Computed values

- FeNiB2 in Amm2, (001) plane strained biaxially by -0.5%: PBEsol DOS near EF (about ±0.2 eV) 0.454 states/eV per atom, Fermi-surface average of vF 3.026 10⁵ m/s, near-EF spin polarization 5.73 %, largest local magnetic moment (spin contribution) 0.931 μ_B, strain energy 0.634 meV atom⁻¹, average in-plane stress (σxx + σyy)/2 (tensile > 0) -2.604 GPa
- Ba2SnTiO6 in P4mm, started as Pm: SevenNet-0 (machine-learned potential) atomic volume 14.1 Å³ per atom
- TaSbO5 in I4mm: PBE atomic volume 19.0 Å³ per atom
- Sc2GaN3 in I4/mmm: PBEsol theoretical VBM–CBM gap 0.32 eV
- CrB-type CaSi: PBEsol atomic volume 23.1 Å³ per atom; vs measured: volume = 24.22 Å³/atom (diffraction)
- Y2Ni2SiTe in R3m, (0001) plane strained biaxially by -3%: LDA lattice parameter along the a axis 4.158 Å, unit-cell edge length c 22.13 Å, theoretical density 6.777 g/cm^3, average nearest-neighbor distance 2.520 Å, min. Y–1NN distance 2.436 Å, maximum first-shell bond length around yttrium 3.135 Å
- Zn4ZrSb2As2 in P4/mmm, (001) plane strained biaxially by +1.5%: PBEsol (remark: doubtful) strain energy 3.676 meV atom⁻¹
- SnSiC2 in P-4m2, ε = +1.6% along [100], all other strain components zero: PBE average nearest-neighbor distance 2.005 Å, min. Si–1NN distance 1.946 Å, maximum first-shell bond length around silicon 1.963 Å
- wurtzite AlSb, +1% biaxial (11-20) strain at constant perpendicular cell length: AM05 theoretical smallest direct gap 1.013 eV; vs measured: unstrained AlSb (F-43m): smallest direct gap = 2.22 eV (300 K, optical)
- WSSe in P3m1, +2.4% biaxial (0001) strain at constant perpendicular cell length: GFN1-xTB (tight binding) reciprocal of the direction-averaged inverse hole effective mass 0.730 mₑ, strain energy 13.82 meV atom⁻¹, average in-plane stress (σxx + σyy)/2 (tensile > 0) 4.923 GPa
- Ge7Si3 in R3m: PBEsol atomic volume 21.9 Å³ per atom
- SrCaTi2O6 in Cmmm, (001) plane strained biaxially by -2%: HSE03 theoretical smallest direct gap 3.414 eV
- Ge2SSe, sheet, in-plane εxx = εyy = -1.2%: r2SCAN theoretical VBM–CBM gap 1.05 eV
- rhodochrosite (MnCO3) in R-3c: PBEsol (remark: not the ground state) largest local magnetic moment (spin contribution) 4.502 μ_B; vs measured: ordered moment = 5 μB (calcite, for Mn)
- PdS2 in P-3m1: PBE (remark: doubtful: it includes the strain energy of another functional's geometry) total energy with respect to the Pbca structure 65.96 meV atom⁻¹
- yavapaiite-type BaGeP2O8, under uniaxial strain of -1% in the [100] direction: PBE (remark: doubtful) reciprocal of the direction-averaged inverse hole effective mass 2.240 mₑ